| Formula | Space group | Case | experimental value | Method | Remark | Average volume per atom [Å^3/atom] |
|---|---|---|---|---|---|---|
| TlSe-type InGaTe₂ | - | -1% biaxial strain parallel to (100) | - | PBEsol | - | 28.0 |
| TiTa7 | P4/mmm | - | - | EAM (force field) | - | 18.0 |
| Ba₂YNbO₆ | No. 225 | +2.4% biaxial strain parallel to (001) | unstrained Ba2YNbO6 (Fm-3m): volume 14.99 Å³/atom (diffraction) | r2SCAN | - | 15.7 |
| TaTi₃Co₁₂ | No. 71 | at 4.5 gigapascals | - | MACE-MPA-0 (machine-learned potential) | - | 11.7 |
| MnP-type PdGe | No. 62 | at 5 gigapascals | PdGe (Pnma) at ambient pressure: volume 15.75 Å³/atom (diffraction) | PET-OMAD-S (machine-learned potential) | - | 15.3 |
| trigonal BaSi₂ | - | +1.5% biaxial strain parallel to (112̄0) | unstrained BaSi2 (P-3m1): volume 25.20 Å³/atom (diffraction) | MS1 | - | 26.3 |
| IrSbTe | No. 31 | - | - | PBEsol | - | 22.8 |
| Nb5Cr | Cmmm | - | - | r2SCAN | - | 16.9 |
| TiNb11 | Cmmm | -1% uniaxial strain along [100] | - | r2SCAN | - | 17.9 |
| SiO₂ | No. 1 | +2% [100] uniaxial strain | unstrained SiO2 (P1): volume 14.74 Å³/atom (diffraction) | PBEsol | doubtful: it relaxed to a cell whose proportions differ from the given one's by over 8% | 17.4 |
| LaYAl₂ | No. 225 | - | - | PBEsol | - | 24.5 |
| SrPd₂CdAl | No. 119 | - | - | r2SCAN | - | 21.6 |
| Nb₃As₂ | No. 83 | - | - | PBEsol | - | 16.8 |
| MnNb2S4Se2 | P3m1 | spins ferromagnetic | - | rVV10 | - | 20.7 |
| IrB | No. 63 | - | - | MACE-MPA-0 (machine-learned potential) | - | 11.3 |
| Ag₇Pt | No. 12 | - | - | r2SCAN | - | 16.9 |
| C₂H₆Hg | No. 14 | - | - | r²SCAN+D3(BJ) | - | 10.6 |
| Zr4Au4AlGa3 | P-43m | - | - | HSE06 | - | 20.5 |
| Te | P3121 | - | volume 34.00 Å³/atom (diffraction) | PBEsol+D3 | doubtful: it relaxed to a cell whose proportions differ from the given one's by over 8% | 30.9 |
| InAl₂Ga₂Sb₅ | No. 1 | - | - | PET-OMat-S (machine-learned potential) | - | 31.3 |
| La6C2InSb | Fm-3m | - | - | MACE-MPA-0 (machine-learned potential) | - | 27.3 |
| Sr₂CaGa₂As₄ | No. 12 | -3.6% biaxial strain parallel to (001) | - | MACE-MPA-0 (machine-learned potential) | - | 24.5 |
| FeCoPd6 | P4/mmm | - | - | EAM (force field) | - | 14.0 |
| Li2SnF6 | P-31m | - | - | SevenNet-0 (machine-learned potential) | - | 11.4 |
| Mn₆PtPd | No. 225 | - | - | PET-OMat-S (machine-learned potential) | - | 12.3 |
| LaYO₃ | No. 74 | +2% biaxial strain parallel to (100) | - | PET-OMat-S (machine-learned potential) | - | 16.1 |
| Fe₃Cu | No. 221 | - | - | PET-OMat-S (machine-learned potential) | - | 11.7 |
| SrRu₂Pb₂ | No. 139 | - | - | MS2 | - | 23.8 |
| Ti₂Co₃Al | No. 123 | -0.75% biaxial strain parallel to (001) | - | MACE-MPA-0 (machine-learned potential) | - | 12.7 |
| Ti₄CoHg₃ | No. 123 | - | - | HSE06 | - | 17.4 |
| ZrTiN₂ | No. 12 | -3% [100] uniaxial strain | - | PBEsol | - | 10.5 |
| LaAuGa₆ | No. 123 | +1.5% biaxial strain parallel to (001) | - | PET-OMAD-S (machine-learned potential) | - | 19.7 |